DFT (r2SCAN) run on Fe4Pt9Au3 [P4/mmm] finished: mean atomic volume = 15.1 Å^3/atom
DFT (r2SCAN) run on rhombohedral TmPt₃Ag₂ [R3m] finished: mean atomic volume = 17.9 Å^3/atom
DFT (r2SCAN) run on α-YDS finished: mean atomic volume = 11.9 Å^3/atom [experiment: volume 11.89 Å³/atom (diffraction)]
DFT (r2SCAN) run on monoclinic nickel(III) phosphate [C2/c] finished: maximum magnetic moment on an individual atom = 0.97 Bohr magnetons, magnetic polarization J = 0.20 T, absolute spin polarisation at the Fermi level = 20 %, energy by which FM order is favored over the best competing order = 11 meV per magnetic atom
r²SCAN+U run on monoclinic Co₃(P₂O₇)₂ [P2₁/c] finished: maximum magnetic moment on an individual atom = 3.02 Bohr magnetons, magnetic polarization J = 0.00 T, energy by which FM order is favored over the best competing order = -12 meV per magnetic atom
G0W0 from HSE06 run on tetragonal Cs₂NbOBr₅ [I4mm], start: HSE06 finished: minimum direct energy gap Eg from HSE06-based G₀W₀ = 4.10 eV, difference between the lowest direct and fundamental band gaps (E_dir − Eg) from G₀W₀ on top of HSE06 = 0.07 eV
DFT (r2SCAN) run on cubic MgNb₂N₄ [Fd-3m] finished: total magnetic moment per atom = 0.00 μB/atom
a learned potential, harmonic, on a structure that the potential relaxed and DFT didn't run on monoclinic Na₂Mn₅Ge₂O₁₀ [C2] finished: minimum optical mode frequency at Γ from a machine-learning force field (MLFF, imaginary modes negative) = 75 cm-1, maximum phonon frequency at Γ from a machine-learned interatomic potential (no NAC) = 850 cm-1, MLIP-predicted frequency of the softest cell-doubling mode (negative for an unstable mode) = 40 cm-1, most negative phonon frequency (MLIP, 0 if no imaginary modes) = 0 cm-1, highest phonon frequency from a machine-learned interatomic potential = 853 cm-1, ⟨ωph⟩ (ML potential) = 339 cm-1